When CuAu-type NbIr is calculated with BLYP, the lattice constant a is 2.916 Å and the lattice constant c is 3.942 Å. In experiments on it, a = 2.848, c = 3.863 Å (diffraction).
We ran DFT (r2SCAN) on Bi₄GeTe₇ (P-3m1) and found that its lattice constant a is 4.385 Å and its lattice constant c is 25.048 Å. When it is measured, a = 4.36 Å (GeSb4Te7 type, trigonal).
We ran optB86b-vdW on CsCl-type ZrRu and found that its lattice constant a is 3.249 Å. As measured, it has a = 3.25 Å (CsCl type).
When D024 HfPd3 (P63/mmc) is calculated with LAK, the lattice constant a is 5.725 Å and the lattice constant c is 9.382 Å. As measured, it has a = 5.606, c = 9.211 Å (TiNi3 type).
When MgCu2-type ScNi₂ is calculated with BLYP, the lattice constant a is 6.998 Å. Experimentally, it has a = 6.926 Å (C15 Cu2Mg type).
When zirconium orthosilicate (ZrSiO₄) (I4₁/amd) is calculated with r²SCAN+rVV10, the lattice constant a is 6.607 Å and the lattice constant c is 5.984 Å. Measurements on it find a = 6.604, c = 5.979 Å (zircon, synthetic).
When Th3P4-type La₃Te₄ is calculated with DFT (PBEsol), the lattice constant a is 9.525 Å. In experiments on it, a = 9.634 Å (Th3P4 type).
We ran r²SCAN+rVV10 on heazlewoodite (nickel subsulphide) and found that its lattice constant a is 5.657 Å and its lattice constant c is 7.024 Å. As measured, Ni3S2 (R32) has a = 5.746, c = 7.134 Å (heazelwoodite, rhombohedral).